Cs2CuBiI6 in P4/mmm | PBEsol | volume 41.1 Å³ per atom
Ga4SeS3 in P3m1, (0001) in-plane biaxial strain of -2.4% | LDA | energy relative to the unstrained cell 12.13 meV/atom | mean in-plane stress, positive in tension -3.729 GPa
In2AlSb3 in Imm2 | PBEsol | volume 32.7 Å³ per atom
NbWCSi in P4/mmm | LDA (VWN) | density of states within about 0.2 eV of the Fermi level 0.605 states/eV per atom | mean Fermi velocity 5.339 10⁵ m/s
FeNiHf2O6 in R3, (0001) in-plane biaxial strain of +3% | PBEsol | volume 11.5 Å³ per atom
LiAgPbN2 in P-4m2 | PET-OMat-S (machine-learned potential) | elastic constant C44 2.77 GPa | Poisson's ratio (Hill average) 0.397 | longitudinal speed of sound in a polycrystal 3.485 km/s | transverse speed of sound in a polycrystal 1.442 km/s | elastic Debye temperature 194.1 K
Hf2AuCuSi4 in P-4m2 | PET-MAD-S 1.6 (machine-learned potential) | shear modulus (Hill average) 75.44 GPa | Young's modulus (Hill average) 189.4 GPa | elastic constant C11 222.2 GPa | elastic constant C12 99.85 GPa | elastic constant C13 89.77 GPa | elastic constant C33 169.6 GPa
MoSeO6 in Pmn21 | r2SCAN+rVV10 | calculated band gap 0.00 eV
CoAl4 in I4/m | PBE | density of states within about 0.2 eV of the Fermi level 0.459 states/eV per atom
aluminum telluride, 2D form | PET-OMAD-S (machine-learned potential) | energy of formation -0.34 eV per atom
TlSe-type thallium indium ditelluride, (110) in-plane biaxial strain of -1% | LDA | strain normal to the (110) plane 0.704 %
tetragonal Nb4N3, (001) in-plane biaxial strain of -2.4% | PBEsol | lattice constant a 4.248 Å | lattice constant c 8.662 Å | density 8.790 g/cm³ | mean distance to the nearest neighbour 2.124 Å | shortest distance from N to its first shell of neighbours 2.124 Å | longest distance from N to its first shell of neighbours 2.175 Å [observed: unstrained Nb4N3 (γ, I4/mmm): a = 4.386, c = 8.683 Å; unstrained NbN0.75 (alloy, γ, I4/mmm): density = 8.32 g/cm³ (pycnometric)]
tungsten dioxide in P21/c | PBEsol | density 12.12 g/cm³ | mean distance to the nearest neighbour 2.022 Å | lattice constant a 4.786 Å | lattice constant b 4.504 Å | lattice constant c 5.698 Å | β of the conventional cell 105.6 ° [observed: density = 10.82 g/cm³ (MoO2 type, monoclinic, X-ray), a = 5.557, b = 4.899 Å (single crystal, 104 K, synchrotron single-crystal X-ray diffraction, on the paper's own axes)]
AlB2-type HfB2 in P6/mmm, +2.4% biaxial strain in the (0001) plane, other dimensions held | LDA (VWN)+SOC | density of states within about 0.2 eV of the Fermi level 0.108 states/eV per atom
Nb5As4 in I4/m | LDA | density of states within about 0.2 eV of the Fermi level 0.426 states/eV per atom
PbSn in R-3m | PBEsol | energy of formation 0.01 eV per atom
La2ScGaO6 in Fm-3m | PBE | mean electron mass 0.71 electron masses
HfZr2Ta3N6 in Pmm2, (010) in-plane biaxial strain of +1% | PBE | lattice constant a 3.204 Å | lattice constant b 4.472 Å | lattice constant c 9.657 Å | density 11.86 g/cm³ | mean distance to the nearest neighbour 2.231 Å | shortest distance from Ta to its first shell of neighbours 2.200 Å
Li2SrSiO4 in P3121, +2.25% shear strain between [11-20] and [1-100] | PBEsol | calculated band gap 4.68 eV
Si7C in P-43m, +1.6% biaxial strain parallel to (111), zero out-of-plane strain | GFN1-xTB (tight binding) | density of states within about 0.2 eV of the Fermi level 0.137 states/eV per atom | energy relative to the unstrained cell 7.305 meV/atom | mean in-plane stress, positive in tension 3.748 GPa
Ga5AlP6 in Cm | PET-OMAD-S (machine-learned potential) | volume 20.2 Å³ per atom
Ge2Bi2Te5 in Cm, uniaxial strain ∥ [100]: +2.25%, transverse dimensions constant | PET-MAD-S 1.6 (machine-learned potential) | energy relative to the unstrained cell 2.714 meV/atom | uniaxial stress, positive in tension 1.119 GPa
Al2SbP in Ima2 | PBEsol | volume 24.6 Å³ per atom
B2 CuPd in Pm-3m, -2% biaxial strain in the (001) plane | AM05 | mean Fermi velocity 3.824 10⁵ m/s | energy relative to the unstrained cell 3.312 meV/atom | mean in-plane stress, positive in tension -1.255 GPa
InGaNAs in P3m1 | SevenNet-l3i5 (machine-learned potential) | lowest optical phonon at the zone centre (negative if imaginary) 63.04 cm⁻¹
ZrGeSi2O8 in C2/m, (001) in-plane biaxial strain of +1.6% | rigid-ion Morse (force field) | volume 9.8 Å³ per atom
ScB3N4 in Imm2, at 3 gigapascals | rVV10 | lattice constant a 2.650 Å | lattice constant b 9.097 Å | lattice constant c 6.248 Å | density 2.942 g/cm³ | mean distance to the nearest neighbour 1.497 Å | mean distance from the Sc site to its 3 nearest neighbours 2.041 Å
SnSeTe in P63mc, at 0.5 gigapascals | PBE+D3(BJ) | change in volume -0.971 %
Mg2AsBr in R-3m, (10-10) in-plane biaxial strain of -1% | TPSS | calculated smallest direct gap 0.934 eV
AgGaSeTe in R3m, on the lattice of InGaSeTe | optB88-vdW | calculated band gap 0.00 eV
ZrSi5N8 in R-3m | GFN1-xTB (tight binding) | volume 9.5 Å³ per atom
Mg3PSb in P3m1 | PBEsol | mean electron mass 0.25 electron masses